{"formula": "LiPS₃", "sg": "C2/m", "case": "uniaxial [010] strain of +2%", "xc": "GGA-PBE", "longest P–neighbour distance in the first coordination sphere [Å]": 2.158, "mean lateral strain ε_lat [%]": -0.559}
{"formula": "Hf3N4", "sg": "I-43d", "xc": "HSE06@PBE", "calculated smallest direct gap [eV]": 3.067, "observed": "Hf3N4 (cubic Th3P4 type, I-43d): band gap 1.8 eV (nearly direct; spectroscopy combined with theory, soft X-ray spectroscopy)"}
{"formula": "Sr₃NiO₄F", "sg": "I4/mcm", "xc": "PBE+U", "cell length a [Å]": 6.831, "lattice constant c [Å]": 11.43}
{"formula": "SnPtSe4", "case": "sheet", "xc": "GGA-PBE", "valence band maximum below the vacuum level [eV]": 5.51}
{"formula": "Mg4SeTe3", "sg": "P-4m2", "case": "+1.5% biaxial strain in the (100) plane", "xc": "revPBE", "calculated bandgap energy [eV]": 2.19}
{"formula": "gallium mononitride (GaN)", "case": "(0001) biaxial strain, ε = -0.5%", "xc": "GGA-PBEsol", "V/N [Å³/atom]": 11.3, "observed": "unstrained GaN (P63mc): volume 11.52 Å³/atom (diffraction)"}
{"formula": "stishovite (silicon(IV) oxide)", "case": "at p = 3 GPa", "xc": "rigid-ion Morse (force field)", "V/N [Å³/atom]": 8.3, "observed": "SiO2 (P42/mnm) at ambient pressure: volume 7.75 Å³/atom (diffraction)"}
{"formula": "Mn₅Ga₃", "sg": "P6₃/mcm", "xc": "PET-OMat-S (machine-learned potential)", "B0 [GPa]": 76}
{"formula": "monoclinic zirconium(IV) oxide", "sg": "P2₁/c", "case": "(001) biaxial strain, ε = +1.5%", "xc": "PET-OMAD-S (machine-learned potential)", "energy relative to the unstrained structure [meV/atom]": 6.099, "average in-plane stress (tensile positive) [GPa]": 5.568}
{"formula": "YNbO4", "sg": "P-4m2", "xc": "DFT-LDA", "hole conductivity effective mass (directional harmonic mean) [m_e]": 1.441}
{"formula": "Co₂Pd₂SiGe", "sg": "P3m1", "xc": "GGA-PBEsol", "V/N [Å³/atom]": 12.8}
{"formula": "HfZrS₂Se₂", "case": "2D slab, -2% in-plane biaxial strain", "xc": "optB86b-vdW", "valence band maximum below the vacuum level [eV]": 5.77}
{"formula": "Zn2SnGeO6", "sg": "R3", "case": "-1.5% uniaxial strain along [0001]", "xc": "GGA-PBEsol", "energy relative to the unstrained structure [meV/atom]": 1.731, "uniaxial tensile stress (negative in compression) [GPa]": -3.247}
{"formula": "NiCu₂Be", "sg": "P4/mmm", "case": "at the lattice parameters of NiCu₂Zn", "xc": "GGA-PBE", "near-Fermi-level density of states (DOS, window half-width ≈ 0.2 eV) [states/eV per atom]": 0.312, "average Fermi velocity [10⁵ m/s]": 6.139, "highest spin magnetic moment among all atomic sites [μ_B]": 0.000}
{"formula": "altaite (lead monotelluride)", "xc": "GGA-PBEsol", "calculated smallest direct gap [eV]": 0.612, "observed": "smallest direct gap 0.32 eV (rocksalt, 300 K)"}
{"formula": "Sn", "sg": "Imma", "case": "-3% biaxial strain in the (001) plane", "xc": "GGA-PBEsol", "near-Fermi-level density of states (DOS, window half-width ≈ 0.2 eV) [states/eV per atom]": 0.430, "average Fermi velocity [10⁵ m/s]": 13.09, "average in-plane stress (tensile positive) [GPa]": -4.141}